First-principles data

ordered GaTe0.5Se0.5 in P-6m2, hexagonal, external pressure of 2 GPa by r²SCAN+D3(BJ) => average volume per atom 26 Å3/atom
GeBi4Te7 in P-3m1, -3% biaxial strain in the (0001) plane by DFT-LDA => average volume per atom 31 Å3/atom
ZrTi5N6 in C2/m, monoclinic, -1% isotropic strain within the (001) plane by DFT (PBE) => average volume per atom 10 Å3/atom
Fe2Sn in Cmmm, orthorhombic by PET-OMat-S (machine-learned potential) => average volume per atom 15 Å3/atom; vs experiment: Fe2Sn (P63/mmc): volume = 13.45 Å³/atom (diffraction)
ordered W0.5Mo0.5Si2 in C2/m, monoclinic, -3% uniaxial strain parallel to [001] by PET-MAD-S 1.6 (machine-learned potential) => average volume per atom 13 Å3/atom
Ba2ZrTiS6 in Pmm2, orthorhombic by SevenNet-l3i5 (machine-learned potential) => average volume per atom 24 Å3/atom
Cd5ZnS5Se in P2, monoclinic, +1.5% uniaxial strain parallel to [001] by SevenNet-l3i5 (machine-learned potential) => average volume per atom 26 Å3/atom
FeCoPdNi in Pmmm, +3% uniaxial strain along [010] by EAM (force field) => average volume per atom 12 Å3/atom
IrPtSi2 in Pmc21 by DFT (PBE) => average volume per atom 15 Å3/atom
GeSi2N4 in Imma, orthorhombic, +1.6% isotropic strain within the (001) plane by SevenNet-0 (machine-learned potential) => average volume per atom 9 Å3/atom
ZnBi2SnO6 in R3 by MACE-MPA-0 (machine-learned potential) => average volume per atom 14 Å3/atom
hexagonal MnPtGa, nonmagnetic calculation by DFT (PBE) => average volume per atom 14 Å3/atom; vs experiment: MnPtGa (P63/mmc): volume = 15.08 Å³/atom (diffraction)